At the DD-r2SCANH+SOC level, Ga2Te5 [No. 87] (+2.4% uniaxial strain along [001]) shows a computed band gap of 1.54 eV. In experiments on Ga2Te5 (I4/m), the smallest direct gap is 1.36 eV (film, optical absorption corrected for scattering).
According to r2SCAN, MgCd2Zn4O7 [No. 8] (-1% biaxial strain in the (001) plane) (remark: without LO-TO splitting) has a highest zone-center phonon of 553 cm-1.
At the PET-OMAD-S (machine-learned potential) level, CaInSe2 [No. 123] shows a lowest optical phonon at the zone centre (negative if imaginary) of 46.00 cm⁻¹.
At the PBEsol level, Na2PbBr4 [No. 65] shows a hole mass (harmonic mean over directions) of 1.282 m_e, a shear modulus (Hill average) of 7.55 GPa, a Young's modulus (Hill average) of 18.93 GPa, a Poisson's ratio (Hill average) of 0.254 and a longitudinal speed of sound in a polycrystal of 2.284 km/s.
According to PBEsol, PtIr3Ge2Si2 [No. 38] has a volume of 14.3 Å³/atom.
According to PBEsol, Ta3VW4 [No. 123] has a bulk modulus of 262 GPa.
At the r2SCAN+SOC level, Mo2WRu3Ni6 [No. 12] shows a computed band gap of 0.00 eV.
According to HSE06, AgGaCl3Br [No. 1] (-2% uniaxial strain along [100]) has a lattice constant a of 6.232 Å, a lattice constant c of 6.755 Å, a density of 3.023 g/cm³, a mean distance to the nearest neighbour of 2.291 Å, a shortest distance from Cl to its first shell of neighbours of 2.191 Å and a longest distance from Cl to its first shell of neighbours of 2.196 Å.
According to PET-OMat-S (machine-learned potential), Ge5C [No. 156] has a volume of 19.9 Å³/atom.
At the r2SCAN level, HfRh3B [Pm-3m] shows a computed band gap of 0.00 eV.
At the HISS+SOC level, BaHOCl [No. 186] (on the lattice of BaHOBr) shows a computed band gap of 6.89 eV.
According to HSE06, Ca2AsF [No. 59] (on the lattice of Ca2PF) has a computed smallest direct gap of 1.711 eV.